DFT results

1. Mg9 Mn3 N8 (space group R-3, #148): r²SCAN largest atomic moment 3.69 μB, magnetisation 0.00 T, lead of parallel spins over the best other order -344 meV per magnetic atom
2. inverse Heusler Mn2CoSb: r²SCAN largest atomic moment 3.60 μB, magnetisation 0.00 T, size of the spin polarisation at Fermi level 0.0 %, lead of parallel spins over the best other order -85 meV per magnetic atom [measured: saturation moment per atom = 0.98 μB (polycrystal, 5 K, SQUID)]